Computed values

DFT-HSE06 gives a 2D sheet of Hf2SnS6 a calculated widest gap near the Fermi level of 1.693 eV and a calculated gap between filled and empty levels of 1.693 eV.

DFT (LDA) gives Se substituting for Ga in hexagonal YGaO3 (P63cm) (1 in 6) a net spin moment of the cell of 0.970 μB.

DFT-PBEsol predicts that a (101) film of V5W4Ru (about 9 Å thick ({510} on the underlying cubic axes), with Cr for the outermost V) has a mean distance to the nearest neighbour of 2.554 Å, a height between the outermost atoms of 8.153 Å and a distance from a replaced site to the nearest atom of the rest of the film of 2.553 Å.

DFT-HSE06 predicts that Mg8AuAl2 (No. 71) has a density of states within about 0.4 eV of the Fermi level of 0.290 states/eV per atom.

DFT-PBEsol predicts that MgBeSi2As4 (I-4) has a shear modulus (Hill average) of 38.12 GPa, a Young's modulus (Hill average) of 97.08 GPa, an elastic constant C11 of 106.8 GPa, an elastic constant C12 of 51.52 GPa, an elastic constant C13 of 54.65 GPa and an elastic constant C33 of 107.3 GPa.

HSE06@PBE predicts that zinc-blende AlAs (F-43m) has a calculated smallest direct gap of 2.795 eV. In experiments on it, the smallest direct gap is 2.9 eV (zinc blende, photoresponse of surface barrier contact).

DFT-PBEsol gives a neutral oxygen vacancy (V(O)) (site 5 of 10) in NbSeO5 (No. 1) (28-atom supercell, referenced to the pure elements) a formation energy of 0.25 eV.

DFT (LDA) predicts that a neutral indium vacancy (V(In)) (site 3 of 4) in In2Ga2PAs3 (No. 6) (32-atom supercell, referenced to the pure elements) (remark: doubtful: it includes the strain energy of another functional's geometry) has a formation energy of 3.40 eV.

DFT-PBEsol predicts that ZrTi2Nb2N5 (No. 107) has a bulk modulus of 298 GPa.

PET-OMat-S (machine-learned potential) predicts that the (001) surface of PtGeSb (P21/c) (11.7 Å film) has a surface energy of 0.76 J/m2.

HSE06+D3(BJ) gives a sheet of Hf3V2S10 (C2/m) (2 layers) a magnetic moment of 0.13 μB/atom.

HSE12s predicts that the (11-20) surface of SrMgZn2Ge2 (P-3m1) (8.6 Å film) has an electron affinity of 3.18 eV.

GAM predicts that a neutral silicon vacancy (V(Si)) in Y2PtSi (No. 38) (24-atom supercell, referenced to the pure elements) (remark: doubtful: it includes the strain energy of another functional's geometry) has a formation energy of 1.49 eV.

DFT-PBEsol predicts that Cu3AgO4 (No. 69) has a longitudinal speed of sound in a polycrystal of 5.232 km/s, a transverse speed of sound in a polycrystal of 1.774 km/s and an elastic Debye temperature of 265.9 K.

AM05 gives a neutral Cd vacancy (site 3 of 4) in Mg2Cd4ZnSe7 (R3m) (42-atom cell, from the pure elements) (remark: doubtful: it includes the strain energy of another functional's geometry) a formation energy of 3.24 eV.

DFT-PBEsol gives the HfAuAl(10-10) surface (No. 189) (17.5 Å thick) a density of states within about 0.2 eV of the Fermi level of 0.551 states/eV per atom.

DFT (LDA) predicts that In2AlPSb2 (No. 119) (remark: doubtful: it includes the strain energy of another functional's geometry) has a formation energy of -0.14 eV/atom.

DFT-HSE06 gives tin replacing zirconium (Sn(Zr)) (site 4 of 4) in Zr4VCN4 (No. 8) (sublattice concentration 1/12) a substitution energy of 6.79 eV.

DFT-HSE06 gives Ga substituting for Zn (site 2 of 2) in CdZn2Te3 (C2221) (1 in 8) a calculated widest gap near the Fermi level of 1.136 eV and a calculated gap between filled and empty levels of 0.000 eV.

r2SCAN-L predicts that a neutral hydrogen interstitial defect (H(i)) in La2Pd4InSi3 (No. 115) (30-atom supercell, referenced to the pure elements) (remark: doubtful: it includes the strain energy of another functional's geometry) has a formation energy of 0.21 eV.

PET-OMat-S (machine-learned potential) gives platinum replacing nickel (Pt(Ni)) in PdNi2Se2 (No. 12) (sublattice concentration 1/16) a substitution energy of 0.48 eV.

r2SCAN+SOC gives ScZn2 (No. 194) a calculated band gap of 0.00 eV.

BEEF-vdW gives the La8AgSn2(100) surface (No. 12) (9.4 Å thick) a density of states within about 0.2 eV of the Fermi level of 1.158 states/eV per atom.

BEEF-vdW gives a neutral titanium-on-niobium antisite (Ti(Nb)) (next to 4 Nb, 2 Ta and 2 Ti) in TiTaNb3 (No. 2) (30-atom supercell) a density of states within about 0.4 eV of the Fermi level of 1.476 states/eV per atom.